DFT results

[MACE-MPA-0 (machine-learned potential)] monoclinic Ge₂NiTa₂ (C2/m): formation energy from the elements = -0.3 eV/atom
[TASK] orthorhombic HfPbSe₃ (Amm2): conduction-band effective mass = 0.47 m_0
[DSH] orthorhombic InLaOSe₂ (Aem2): calculated energy band gap = 1.9 eV
[hybrid DFT (HSE06)] 3R-AgO₂Sc: calculated energy band gap = 3.5 eV [lab value: optical gap 3.8 eV (powder, diffuse reflectance)]
[hybrid DFT (HSE06)] trigonal As₂Cu₃La (P-3m1): calculated energy band gap = 0.0 eV
[DFT (r2SCAN)] cubic CoO₆Sr₂U (Fm-3m): net magnetic moment μ = 0.3 μB/atom
[DFT (r2SCAN)] monoclinic GaNi₂S₃ (Cm): DOS near EF (about ±0.4 eV) = 0.485 states/eV per atom
[DFT-PBEsol] monoclinic Al₂Mg₃P₄ (C2/c), under 6 GPa: cell volume per atom = 18 Å³/atom
[DFT-PBEsol] LiLa2RuO6 (C2/m), -2.4% biaxial strain in the (001) plane: maximum local spin moment = 1.414 Bohr magnetons, energy difference ΔE with respect to the unstrained lattice = 10.27 meV per atom, half-trace of the in-plane stress tensor (compression negative) = -5.871 GPa [lab value: unstrained LiLa2RuO6 (P21/c): ordered moment 2.2 μB (for Ru, give or take 0.2, by neutron diffraction)]
[DFT (LDA)] tetragonal CO₂ (P4₂/mnm), starting from the P41212 structure (remark: doubtful: it includes the strain energy of another functional's geometry): energy relative to the P42/mnm phase = -0.15 meV per atom
[hybrid DFT (HSE06)] La2DyAg (I4/mmm): calculated energy band gap = 0.0 eV
[DFT-PBEsol] cubic C₂N₄Si (Pn-3m), ε_biax = +1.2% in the (111) plane: cell volume per atom = 21 Å³/atom
[optPBE-vdW] triclinic C₁₀HgMn₂O₁₀ (P-1), under 3 GPa: orientationally averaged effective hole mass (harmonic average) = 3.390 m_0
[DFT-PBEsol] A-type La₂O₃ (remark: doubtful): orientationally averaged effective hole mass (harmonic average) = 1.558 m_0
[DFT (r2SCAN)] orthorhombic Ir₅Ta₃Ti₃W (Cmm2), under 10 GPa: calculated energy band gap = 0.0 eV
[DFT-PBEsol] tetragonal Ge₂Ni₂PdW (P4mm): bulk modulus B0 = 209 GPa
[DFT (r2SCAN)] PbCrF6 (R-3m): net magnetic moment μ = 0.2 μB/atom
[GW (G0W0 from r2SCAN)] orthorhombic I₂Pb (Pnma): calculated minimum vertical band gap = 3.279 eV [lab value: I2Pb (hexagonal, P-3m1): band gap 2.32 eV (298 K)]
[PBEsol+DMFT] monoclinic Ge₂Ni (C2/m), +3% [100] uniaxial strain, lateral dimensions fixed: largest persistent d-electron local moment in the paramagnet = 0.037 Bohr magnetons, max. instantaneous d moment = 1.000 Bohr magnetons, effective mass enhancement = 1.123
[DFT-PBEsol] tetragonal AgAuSc (I4mm): min. optical phonon freq. at Γ (imag. as negative) = 115.0 cm^-1
[WC] rhombohedral CuLa₂O₆Pd (R-3), +3% (0001) biaxial strain, out-of-plane dimension fixed: DOS near EF (about ±0.2 eV) = 0.575 states/eV per atom
[PET-OMAD-S (machine-learned potential)] triclinic ordered Sr₀.₅Ca₀.₅Sn₀.₅Ge₀.₅Se₂ (P1): bulk modulus B0 = 38 GPa
[DD-PBE0] monoclinic Ba₂O₁₀P₂U (C2/m), ε_biax = +0.75% in the (100) plane: calculated energy band gap = 6.3 eV
[SCAN] rhombohedral GaO₆Sc₃ (R3): calculated minimum vertical band gap = 4.953 eV